Computed values

Ta₈Pd₃₆Ag₄C (P4mm), NSP calculation
functional: r2SCAN
energy of formation: -0.33 eV/atom

Mg₂FeIr₅B₂ (P4/mbm)
functional: r2SCAN
net moment: 0.00 μB/atom

LaNbN₂ (P6₃/mmc)
functional: r2SCAN
energy of formation: -1.35 eV/atom

CeCoGe (P4/nmm)
functional: PBEsol
net moment: 0.41 μB/atom

Zn₂GaO₂N (Cmc2₁)
functional: HSE06
calculated band gap: 2.36 eV

Ba₄Hf₃O₁₀ (I4/mmm)
functional: r2SCAN
depth of the self-trapped hole's level: 1.45 eV
hole self-trapping energy: 0.47 eV
depth of the level of a hole self-trapped on O: 1.45 eV

Ni3Cu7 (C2/m)
functional: r2SCAN
density: 9.33 g/cm³
energy above competing phases: 38 meV/atom
cohesive energy: 4.07 eV/atom
states at Fermi level: 0.52 per eV per atom

Mo₂Pd₃ (C2/m)
functional: r2SCAN
volume: 15.0 Å³/atom

Ag₁₆Hg₈CoSn₇Se₈S₂₄ (Cm)
functional: HSE06
calculated band gap: 0.00 eV

Cu2CdSnTe3Se (Cm), (001) surface
functional: r²SCAN+rVV10
remark: may be polar
surface energy: 0.68 J/m2

Ni15CuSi24 (P3m1), (0001) surface, no spin
functional: r2SCAN
surface energy: 1.67 J/m2

Na₂HgTe₂ (Ibam)
functional: HSE06
calculated least direct gap: 1.64 eV

Rb₂NiO₂ (I4/mmm), start: r²SCAN
functional: G0W0@r²SCAN
band gap by G0W0 from r2SCAN: 4.04 eV
least direct gap within one spin by G0W0 from r2SCAN: 4.05 eV
splitting of the conduction edge between the spins by G0W0 from r2SCAN: 0.00 eV
splitting of the valence edge between the spins by G0W0 from r2SCAN: 0.00 eV

Ba₂Hf₇O₁₆ (R-3)
functional: PBE0
band gap by PBE0: 6.46 eV

CeGeSi (I4₁md)
functional: r2SCAN
shear modulus: 22 GPa
Young's modulus: 59 GPa

NaCu6In6 (Immm)
functional: r2SCAN
volume: 17.4 Å³/atom

PdGe2 (Pnnm)
functional: r2SCAN
mean energy of a set of vacancies: 1.50 eV

FeAlSi₂ (Cmcm)
functional: PBEsol
net moment: 0.00 μB/atom

Ge2Te3 (P1)
functional: r2SCAN
bulk modulus: 9 GPa

TiNbN₂ (P4/mmm), dilute-limit As incorporation
functional: r2SCAN
heat of solution of As on N's site: 2.62 eV
heat of solution of As on N's site at saturation: 3.72 eV
change of volume by one atom of As on N's site: 14.0 Å³

HfTi4N5 (I4/m), (001) surface, sites: 1
functional: RPA, on RPBE's structures
adsorption energy of CO in the RPA: -0.41 eV

Zr₃GaO(130) (Cmcm)
functional: r2SCAN
adsorption energy of H by r2SCAN: -1.41 eV

β-BFO (Pnma)
functional: HSE06
volume: 11.9 Å³/atom
experiment: BiFeO3 (R3c): volume 12.36 Å³/atom (296 K, diffraction)

ZnCoFe4O8 (F-43m)
functional: r2SCAN
volume: 10.6 Å³/atom

GdMo₁₆O₄₄ (R-3)
functional: r2SCAN
bulk modulus: 41 GPa

MnP-type iron arsenide(001) (Pnma)
functional: r2SCAN
work function: 5.09 eV

CeCuPN (P4/nmm)
functional: r2SCAN
bulk modulus: 94 GPa

TiRhSi (Pnma), neutral Ti vacancy
functional: r2SCAN
change of the net moment by a vacancy: 0.00 μB

Ti₄MoCo (Cmmm)
functional: PBEsol
mean surface energy of the equilibrium shape: 2.139 J/m²
flatness of the equilibrium shape: 1.15
elongation of the equilibrium shape: 1.02
sphericity of the equilibrium shape: 0.95
formation energy of a 5 nm particle: 0.086 eV per atom

Zr6ZnGa (Fm-3m), (100) surface, slab: large
functional: r2SCAN
adsorption energy of H by r2SCAN: -1.26 eV
adsorption energy of O by r2SCAN: -3.79 eV
adsorption energy of H less that of O by r2SCAN: 2.54 eV

K3I2Br (P-3m1)
functional: r2SCAN
density: 3.00 g/cm³
energy above competing phases: 6 meV/atom
cohesive energy: 2.86 eV/atom

spinel zinc gallate
functional: G0W0@r²SCAN
calculated excess of the least direct gap over the band gap by G0W0, before the exciton: 0.25 eV